Task: estimate the DFT-PBEsol result for a 2D slab of Sn2PtS4Se2 (-0.8% biaxial strain in its plane).
Answer: electron affinity χ 4.81 eV

Q: What does DFT-PBEsol give for Ti2CuZnSi4 [P-4m2] (+1.2% biaxial strain in the (110) plane)?
A: The density of states N(E) averaged over approximately E_F ± 0.2 eV is 0.201 states/eV per atom, the strain energy is 3.680 meV per atom and the ⟨σ_∥⟩ (tension positive) is 3.645 GPa.

Q: What does rev-vdW-DF2 give for Ge2As2Te5 [P-3m1] (at 1 GPa) (remark: doubtful: the gap is so narrow that the bands may be inverted)?
A: The harmonic mean of the directional hole effective masses is 0.041 m₀.

Q: What does DFT-PBE give for Mg3Al2N4 [C2/c] (-1.5% uniaxial strain along [001])?
A: The lattice parameter a is 10.02 Å, the unit cell dimension b is 7.319 Å, the unit-cell parameter c is 5.409 Å, the mass per unit volume is 3.062 g/cm3, the mean nearest-neighbour distance is 1.984 Å and the shortest Al–neighbor distance in the first coordination shell is 1.869 Å.
Measurements on unstrained Mg3Al2N4 (hexagonal) find a density of 3.05 g/cm³.

Q: What does PET-MAD-S 1.6 (machine-learned potential) give for InGaP2 [P3m1] (P3m1 order with 25% unlike pairs)?
A: The mean atomic volume is 23.0 Å3/atom.

Task: estimate the DFT-PBEsol result for nickeline (NiAs) [P63/mmc].
Answer: wavenumber of the lowest-lying optical phonon at the Brillouin zone centre (negative if imaginary) 116.0 cm⁻¹

Task: estimate the DFT-PBEsol result for PtPdAuCd [P2/m] (-1.5% biaxial strain in the (001) plane).
Answer: density of states N(E) averaged over approximately E_F ± 0.2 eV 0.476 states/eV per atom, average v_F 6.040 10⁵ m/s, strain energy 7.367 meV per atom and ⟨σ_∥⟩ (tension positive) -4.878 GPa

Task: estimate the WC result for Pt5HgP [P4/mmm] (+3.6% biaxial strain in the (001) plane).
Answer: density of states N(E) averaged over approximately E_F ± 0.2 eV 0.657 states/eV per atom

Q: What does DFT-PBEsol give for MgPb3 [P-6m2]?
A: The calculated electronic band gap is 0.00 eV.

Q: What does PBE+D3(BJ) give for WSbBr [P-6m2] (on the lattice of WAsBr)?
A: The calculated electronic band gap is 0.00 eV.

Q: What does DFT-PBEsol give for W2MoO9 [Cmmm] (+3.38% shear strain between [010] and [100]) (remark: doubtful: the gap is so narrow that the bands may be inverted)?
A: The electron band mass is 0.22 m₀.

Task: estimate the EDIP (force field) result for 4H-SiC (started as P63mc (form 1)).
Answer: mean atomic volume 10.4 Å3/atom
As measured, SiC (51-layer polytype, R3m) has a volume of 10.34 Å³/atom (diffraction).

Q: What does rVV10 give for WMo3Se2Te6 [P3m1]?
A: The enthalpy of formation is -0.22 eV atom⁻¹.

Task: estimate the PET-OMat-S (machine-learned potential) result for Heusler MnPd2Sb [Fm-3m].
Answer: mean atomic volume 16.9 Å3/atom
In experiments on it, the volume is 16.48 Å³/atom (diffraction).

Q: What does DFT-PBEsol give for La2FeAlO6 [P4/mmm]?
A: The lattice parameter a is 3.777 Å, the unit-cell parameter c is 7.614 Å, the mass per unit volume is 6.981 g/cm3, the mean nearest-neighbour distance is 2.041 Å, the shortest Al–neighbor distance in the first coordination shell is 1.876 Å and the distance from Al to its farthest first-shell neighbor is 1.888 Å.

Task: estimate the DFT-PBE result for VW [R-3m] (remark: doubtful: it includes the strain energy of another functional's geometry).
Answer: enthalpy of formation -0.06 eV atom⁻¹